Simulation summary

WPt7 [I4/mmm] | GFN1-xTB (tight binding) | volume 17 Å³ per atom
Lu3O [P6322] | SevenNet-l3i5 (machine-learned potential) | volume 20 Å³ per atom
MgCd₃S₂Te₂ [R3m] | GGA-PBEsol | volume 29 Å³ per atom
Ag [Im-3m] | r²SCAN-L | volume 18 Å³ per atom; vs measured: Ag (Fm-3m): volume 17.06 Å³/atom (diffraction)
CHN [I4mm], at 2 GPa | rev-vdW-DF2 | volume 11 Å³ per atom
Ti3Au2In [P4/mmm] | GGA-PBEsol | volume 17 Å³ per atom
TaGe₂ (tantalum digermanide) [Pnma], [100] axis strained uniaxially by +1% | r²SCAN | volume 17 Å³ per atom; vs measured: unstrained TaGe2 (P6222): volume 15.79 Å³/atom (diffraction)
CH₇P₇Se₄ [Pc] | r²SCAN+D3(BJ) | volume 19 Å³ per atom
Ti2Nb2WRu3 [P4mm] | GGA-PBEsol | volume 15 Å³ per atom
Tl₃AsSeS₂ [Cm] | r²SCAN+rVV10 | volume 27 Å³ per atom
intermetallic SrCaMg₂Cu₄ [P4/mmm], [100] axis strained uniaxially by +1% | GGA-PBEsol | volume 19 Å³ per atom
intermetallic MoRu₈ [I4/mmm] | GGA-PBEsol | volume 14 Å³ per atom
intermetallic TaIrCo₂ [Amm2] | r²SCAN | volume 13 Å³ per atom
cubic perovskite lanthanum gallate | GGA-PBEsol | volume 12 Å³ per atom; vs measured: LaGaO3 (Pnma): volume 11.74 Å³/atom (diffraction)
Hf₂Ca₂S₃O₃ [Fmm2] | GGA-PBEsol | volume 17 Å³ per atom
yttrium ruthenium silicide YRu₃Si₂ [P6/mmm] | r²SCAN | volume 16 Å³ per atom
magnesium mercury oxide Mg₄HgO₅ [C2/m] | GGA-PBEsol | volume 10 Å³ per atom
indium telluride In₇Te₁₀ [R32], (0001) plane strained biaxially by +1.5% | GGA-PBEsol | volume 36 Å³ per atom; vs measured: unstrained In7Te10 (R32): volume 35.52 Å³/atom (diffraction)
V5RuGe2 [P-4m2], -0.8% uniaxial strain along [100] | r²SCAN | volume 13 Å³ per atom
LiSrTeF [P4/nmm] | PET-MAD-S 1.6+D3(BJ) (machine-learned potential) | volume 22 Å³ per atom
ruthenium iridium oxide Ru₂IrO₆ [P3̄m1], (0001) plane strained biaxially by -0.8% | MACE-MPA-0 (machine-learned potential) | volume 10 Å³ per atom
InBr (indium(I) bromide) [Fm3̄m] | HSE | volume 38 Å³ per atom; vs measured: InBr (Cmcm): volume 32.67 Å³/atom (diffraction)
Ag₂SiTe₃ [Imm2], [100] axis strained uniaxially by +0.75% | r²SCAN | volume 31 Å³ per atom
Nb₂S₂SeTe [Pm] | r²SCAN+rVV10 | volume 22 Å³ per atom
C₁₀H₁₈Br₂N₄S₂Sn [P1̄] | r²SCAN+D3(BJ) | volume 11 Å³ per atom; vs measured: volume 11.75 Å³/atom (293 K, diffraction)
intermetallic Ta₄Re [I4/m], pressurized to 5 GPa | PET-OMAD-S (machine-learned potential) | volume 17 Å³ per atom
CaSc₂O₄ (calcium scandate) [Pnma], pressurized to 20 GPa | r²SCAN | volume 11 Å³ per atom; vs measured: CaSc2O4 (Pnma) at ambient pressure: volume 11.80 Å³/atom (diffraction)
Sc2Ti6N [Fm-3m], +3% uniaxial strain along [001] | GGA-PBEsol | volume 16 Å³ per atom
hafnium titanium germanide HfTiGe [P4/nmm], (110) plane strained biaxially by +2% | r²SCAN | volume 18 Å³ per atom
Mo₂SSe₃ [P3m1], (0001) plane strained biaxially by -1.5% | PET-OMat-S+D3(BJ) (machine-learned potential) | volume 19 Å³ per atom
CO2 [P42/mnm], at 1.5 GPa | DFT-LDA | volume 11 Å³ per atom; vs measured: CO2 (Pa-3) at ambient pressure: volume 14.82 Å³/atom (150 K, diffraction)
Ta5Os [P4/mmm] | r²SCAN | volume 17 Å³ per atom